First-principles data

Q: What does r2SCAN give for Sr2Pd2Ga3 (C2/m)?
A: The atomic volume is 22 Å3/atom.

Q: What does r2SCAN give for FeAl₆Si₂ (iron aluminum silicide) (P6̄2m)?
A: The atomic volume is 15 Å3/atom.

Q: What does r2SCAN give for TmAgPb (P-62m)?
A: The atomic volume is 24 Å3/atom.

Task: estimate the r2SCAN result for KAc(CN₂)₂ (I422).
Answer: atomic volume 15 Å3/atom

Task: estimate the r2SCAN result for Sr₂Ni₃IrAs₄ (strontium nickel iridium arsenide) (P4̄m2).
Answer: atomic volume 18 Å3/atom

Task: estimate the r2SCAN result for the Sr-Zn-In-Sn compound Sr₂Zn₃InSn₄ (P4̄m2).
Answer: atomic volume 26 Å3/atom

Task: estimate the r2SCAN+rVV10 result for C₂₁H₃₄O₄SSi (P1).
Answer: atomic volume 9 Å3/atom

Q: What does r2SCAN+rVV10 give for BaSrVS₄ (barium strontium vanadium sulfide) (P2₁/m)?
A: The atomic volume is 26 Å3/atom.

Task: estimate the r2SCAN+rVV10 result for C₁₄H₁₁BrClNO (P1̄).
Answer: atomic volume 11 Å3/atom

Q: What does r2SCAN give for Li₂SrTiO₄ (lithium strontium titanium oxide) (P3₁21)?
A: The atomic volume is 12 Å3/atom.

Q: What does r2SCAN give for IrAsSe (Pbca)?
A: The atomic volume is 18 Å3/atom.

Q: What does r2SCAN give for Ca2Ge (Pnma)?
A: The atomic volume is 28 Å3/atom.
Experimentally, Ca2Ge (P63mc) has a volume of 31.39 Å³/atom (diffraction).

Task: estimate the r2SCAN result for Sr2Pd6SiP (R-3m).
Answer: atomic volume 20 Å3/atom

Task: estimate the r2SCAN result for Sr₂Pt₄Si₃ (strontium platinum silicide) (I4̄m2).
Answer: atomic volume 19 Å3/atom

Q: What does r2SCAN+U give for La₃Ti₃O₈Se₂ (P2₁/m)?
A: The atomic volume is 16 Å3/atom.

Q: What does r2SCAN give for the Zr-Nb-Pt compound ZrNbPt₄ (C2/m)?
A: The atomic volume is 17 Å3/atom.